First-principles data

WC gives ordered Mg0.5Zn0.5Te in R3m a theoretical Eg^dir of 1.618 eV. Measurements on BN (hexagonal layered, P63/mmc) find a smallest direct gap of 6.36 eV (film, 300 K, photocurrent excitation spectroscopy). hybrid DFT (HSE06) predicts that h-BN (ε_[1-100] = +1.5%, uniaxial) has a theoretical Eg^dir of 4.766 eV. hybrid DFT (HSE06) gives TiZrPb2O6 in P4/mmm (at a pressure of 2.5 GPa) a theoretical Eg^dir of 2.879 eV. Measurements on GeS (Pnma) find a smallest direct gap of 1.6 eV (single crystal, room-temperature absorption). revPBE predicts that GeS in P63mc has a theoretical Eg^dir of 1.361 eV. PW91 predicts that BiLi3Te4 in I-42m (remark: doubtful: the gap is so narrow that the bands may be crossed or inverted) has a theoretical Eg^dir of 0.289 eV. hybrid DFT (HSE06) gives In3P2As in I-4m2 a theoretical Eg^dir of 0.831 eV. Measurements on unstrained SiC (cubic, F-43m) find a smallest direct gap of 6.0 eV (300 K). GW (G0W0@PBE) gives 4H-SiC (+0.8% isotropic strain within the (0001) plane) a theoretical Eg^dir of 4.285 eV. WC predicts that ZnSiN2 in P3m1 has a theoretical Eg^dir of 0.731 eV.